First-principles data

YScSe in P4/nmm, +1.6% biaxial strain in the (001) plane by r²SCAN => a-axis lattice constant 4.107 Å, cell length c 7.972 Å, ρ_calc 5.257 g/cm3, average nearest-neighbour interatomic distance 2.939 Å, d_min(Sc–first shell) 2.898 Å, longest center-to-vertex distance in the Sc coordination polyhedron 2.904 Å
PtNi6Cu in P4/mmm by LDA (remark: doubtful: it includes the strain energy of another functional's geometry) => E_form 0.00 eV atom⁻¹
GaAlPSb in P-4m2 by r²SCAN => bulk modulus 69 GPa
Cd5S2Se3 in I4/mmm, [001] axis strained uniaxially by -3.6% by HSE06 => calculated band gap 0.48 eV
Ag2GaAsSe4 in I-4 by PBEsol => E_form -0.15 eV atom⁻¹
Co6PdGe4 in P3m1 by HSE06 => magnetic moment per atom 0.82 μB per atom
Pb2MnNSb in P4/mmm by PBEsol (remark: not the ground state) => mean density of states in a window of roughly ±0.2 eV centred on EF 0.639 states/eV per atom, spin polarisation in the vicinity of the Fermi level -8.23 %, largest atomic spin magnetic moment 3.434 μB
Pt5Ni in P4/mmm, FM by HISS => mean density of states in a window of roughly ±0.4 eV centred on EF 0.448 states/eV per atom, spin polarisation in the vicinity of the Fermi level -46.47 %, largest atomic spin magnetic moment 1.341 μB
LuNb2Al4 in I4/mmm, +3% (001) biaxial strain, out-of-plane dimension fixed by PET-MAD-S 1.6 (machine-learned potential) => strain energy Es 25.89 meV atom⁻¹, direction-averaged in-plane stress σip (positive for tension) 7.363 GPa
Co6PdNi in Pmm2 by LDA (remark: doubtful: it includes the strain energy of another functional's geometry) => E_form 0.06 eV atom⁻¹
Ca2SnMg2Se5 in I4mm by HSE06 (remark: doubtful: it includes the strain energy of another functional's geometry) => E_form -1.46 eV atom⁻¹
tetradymite-type Sb2SeTe2, -1% (11-20) biaxial strain by r2SCAN+D3(BJ) (remark: doubtful: the gap is so narrow that the bands may be crossed or inverted) => calculated band gap 0.07 eV [experiment: unstrained Sb2SeTe2 (R-3m): band gap 0.34 eV (296 K, optical transmission)]
WTaRe2Te8 in Imm2 by r2SCAN+rVV10 => V/N 26.1 Å³ per atom
ZrRuSi in Imm2 by r²SCAN => E_form -0.72 eV atom⁻¹
K2Li2HfS4 in C2/m by HSE06 (remark: doubtful) => hole effective mass (harmonic mean over directions) 0.719 mₑ
Y8P4TeSe3 in Imm2, at 2 gigapascals by SG4 => V/N 22.7 Å³ per atom
BaZn2P2 in P-3m1 by PBEsol => V/N 21.4 Å³ per atom [experiment: BaZn2P2 (I4/mmm): volume 21.37 Å³/atom (diffraction)]
AgNi2IO6 in R3 by PBEsol (remark: not the ground state; doubtful: the run may have ended in a false, metastable or unconverged electronic or spin state) => modulus of rigidity (Hill average) 32.97 GPa, Young's modulus (Voigt–Reuss–Hill average) 91.68 GPa, single-crystal elastic constant C11 227.9 GPa, single-crystal elastic constant C12 133.2 GPa, single-crystal elastic constant C13 97.88 GPa, single-crystal elastic constant C33 168.4 GPa
NiZn2Cu5 in Pmmm by WC => mean density of states in a window of roughly ±0.2 eV centred on EF 0.375 states/eV per atom
YScO4 in Cm, +0.5% (001) biaxial strain by r²SCAN => V/N 11.8 Å³ per atom
CuO2F in C222_1 by r2SCAN+D3(BJ) (remark: doubtful) => a-axis lattice constant 5.690 Å
Sc6AlGaO in P4/nmm by PBEsol => V/N 18.3 Å³ per atom
Pb3GeTeSSe2 in C2/m by PBEsol (remark: doubtful: the gap is so narrow that the bands may be inverted) => hole effective mass (harmonic mean over directions) 0.105 mₑ
MgZnSiAl2 in I4mm, [110] axis strained uniaxially by +1% by PBEsol => V/N 17.7 Å³ per atom